When SnI2 (layered 2H-PbI2 type (1T) monolayer, P-3m1) is measured, the band gap is 2.9 eV (monolayer, film, scanning tunnelling spectroscopy).
Task: estimate the DFT (LDA) result for SnI2 (space group P3m1).
Answer: calculated minimum vertical band gap 1.605 eV

Q: What does ωB97X give for ZnSiPSb (space group I212121) (fixed ZnSiPAs cell)?
A: The calculated minimum vertical band gap is 5.023 eV.

Q: What does DFT (r2SCAN) give for KLiHgS2 (space group I-4m2)?
A: The atomic volume is 23.3 Å^3/atom.

Task: estimate the r²SCAN+D3(BJ) result for AsSeBr (space group P3m1).
Answer: E_form -0.38 eV/atom

Q: What does DFT (PBEsol) give for Au2AgZn (space group P4/mmm)?
A: The E_form is -0.16 eV/atom.

Task: estimate the optB86b-vdW result for PbCd2SeTe2 (space group P3m1) (fixed PbGe2SeTe2 cell).
Answer: calculated energy band gap 0.00 eV

Experiment gives GaTe (P63/mmc) a highest zone-centre phonon of 287.3 cm⁻¹ (film, 9 nm, Raman).
Task: estimate the r²SCAN+D3(BJ) result for hexagonal GaTe (+2.4% uniaxial deformation along [1-100], cell otherwise fixed) (remark: without LO-TO splitting).
Answer: highest phonon wavenumber at q = 0 (without LO–TO splitting) 284 cm^-1

Task: estimate the HSE12 result for rhombohedral Bi (space group R-3m) (+1.6% biaxial strain in the (11-20) plane).
Answer: frequency of the lowest Γ-point optical mode (negative values denote imaginary frequencies) 96.96 cm^-1